Computed values

compound; symmetry; system; experimental value; method; remark; result
ferroelectric LN; R3c, rhombohedral; -; volume 10.62 Å³/atom (293 K, diffraction); r²SCAN; -; mean atomic volume 10.6 Å³ per atom
trigonal ScInGaN₃; P3m1, trigonal; -; -; PBEsol; -; "polycrystalline shear modulus in the Voigt-Reuss-Hill approximation 105.8 GPa; Young's modulus (Voigt–Reuss–Hill average) 270.4 GPa; C11 375.8 GPa; C12 139.6 GPa"
triclinic Ge₃Si; P1̄, triclinic; -; -; PBEsol; -; "lattice constant a 3.979 Å; cell parameter along the b axis 6.874 Å; cell length c 6.881 Å"
(112̄0) rhombohedral InGaAs₂ surface; R3m, rhombohedral; 4.2 Å film; -; PET-OMAD-S (machine-learned potential); -; E_surf 0.47 J/m2
Al2SSe; P-6m2; -; -; PBE+D3(BJ); -; "C33 38.53 GPa; C44 8.96 GPa; ω_max(Γ) of the simulation cell 483.6 cm-1"
trigonal Ru₂Ir₅Co₅; P3m1, trigonal; substitutional platinum on the iridium site (Pt_{Ir}) (site 1 of 5), 20% Pt; -; BLYP; -; "electronic density of states near the Fermi level (within about 0.4 eV) 1.180 states/eV per atom; spin polarisation near the Fermi level -11.76 %; cell spin magnetic moment 7.543 Bohr magnetons; largest local spin magnetic moment μ_spin 1.735 Bohr magnetons"
SnSi3Ge4; P-43m; -; -; PET-MAD-S 1.6 (machine-learned potential); -; "polycrystalline shear modulus in the Voigt-Reuss-Hill approximation 37.94 GPa; Young's modulus (Voigt–Reuss–Hill average) 96.44 GPa; mixing enthalpy with respect to F4̄3m SnGe and F4̄3m SiGe 42.15 meV atom⁻¹"
monoclinic SbAs₇; Pm, monoclinic; substitutional germanium on the arsenic site (Ge_{As}) (site 7 of 7), 1 in 28; -; PBE+D3(BJ); -; substitution energy E_sub -0.03 eV
monoclinic HfZrSnSe₆; Cm, monoclinic; isolated sheet, 1 layer; -; PET-OMat-S (machine-learned potential); doubtful: it includes the strain energy of another functional's geometry; formation energy per atom -0.98 eV atom⁻¹
trigonal BeCd₃Zn₂S₆; P3m1, trigonal; neutral missing sulfur atom (V_{S}) (site 5 of 6), 36-atom cell; -; PBE0@PBE; -; "computed widest gap in the density of states around EF 2.857 eV; computed electronic gap between occupied and empty levels 2.857 eV"
(110) monoclinic NaLiO₄ surface; P2/m, monoclinic; 10.2 Å film; -; PBEsol; -; electronic density of states near the Fermi level (within about 0.2 eV) 0.951 states/eV per atom
(112̄0) aluminum nitride surface; -; 6.3 Å film; bulk AlN (wurtzite, P63mc): band gap 6.0 eV (300 K); HSE06@PBE; -; computed direct gap Eg,dir 4.021 eV
(001) potassium chloride surface; -; 18.7 Å film; KCl (Fm-3m): ionisation energy 8.6 eV (slow-electron absorption); LDA; -; ionisation energy 6.43 eV
germanium; -; neutral hydrogen in an interstitial position (Hᵢ), 32-atom cell, from the pure elements; -; PBE; doubtful: it includes the strain energy of another functional's geometry; defect formation energy 1.76 eV
rhombohedral GST124; R3m, rhombohedral; neutral missing antimony atom (V_{Sb}) (site 2 of 2), 28-atom cell, from the pure elements; -; PET-MAD-S 1.6 (machine-learned potential); doubtful: it includes the strain energy of another functional's geometry; defect formation energy 0.52 eV
Nb; Im-3m; neutral H interstitial, 32-atom cell, from the pure elements; -; PBE; -; defect formation energy -0.44 eV
(001) HT-clinoenstatite magnesium metasilicate surface; -; 7.4 Å film; bulk MgSiO3 (enstatite, Pbca): band gap 8.8 eV (300 K, normal-incidence specular reflectance); r²SCAN; -; computed band gap 3.82 eV
cubic LaFe₄P₁₂; Im3̄, cubic; substitutional aluminum on the iron site (Al_{Fe}), 12.5% Al; -; LDA; doubtful; electronic density of states near the Fermi level (within about 0.4 eV) 0.149 states/eV per atom
(001) orthorhombic tungsten carbide surface; Cmcm, orthorhombic; 4.5 Å film; WC (P-6m2): work function 4.3 eV (approximate value); PBEsol; -; workfunction 4.61 eV
(112̄0) rhombohedral SrCu₂Ga surface; R3̄m, rhombohedral; 8.4 Å film; -; r²SCAN; doubtful: it includes the strain energy of another functional's geometry; E_surf 1.05 J/m2
tetragonal Hf₂CN; P4/mmm, tetragonal; -; -; PBE; -; electronic density of states near the Fermi level (within about 0.4 eV) 0.225 states/eV per atom
orthorhombic Cs₃Rb₃Cl₃IBr₂; Cmm2, orthorhombic; neutral missing cesium atom (V_{Cs}) (next to 2 Br, 4 Cl, 4 Cs, 2 I and 2 Rb), 36-atom cell; -; r²SCAN; -; "cell spin magnetic moment 1 Bohr magnetons; largest local spin magnetic moment μ_spin 0.182 Bohr magnetons"
CoB; Pnma; -; volume 7.86 Å³/atom (diffraction); MACE-MPA-0 (machine-learned potential); -; mean atomic volume 7.8 Å³ per atom
trigonal Hf₄TiS₂Se₈; P3m1, trigonal; neutral sulfur antisite on the hafnium site (S_{Hf}) (site 1 of 4), 45-atom cell; -; r2SCAN+D3(BJ); doubtful; electronic density of states near the Fermi level (within about 0.4 eV) 0.069 states/eV per atom